According to HSE06, Hg4PoTe3 [Pm-3m] has a formation energy per atom of -0.04 eV per atom. According to r2SCAN, Co2Al5 [P6_3/mmc] has a formation energy per atom of -0.43 eV per atom. In experiments on it, the formation enthalpy is -0.43 eV/atom (experimental value quoted from de Boer et al.). According to r2SCAN, SrCuInSeS2 [Cmc2_1] has a formation energy per atom of -1.14 eV per atom. According to r2SCAN, IrRhAl6 [C2/m] has a formation energy per atom of -0.73 eV per atom.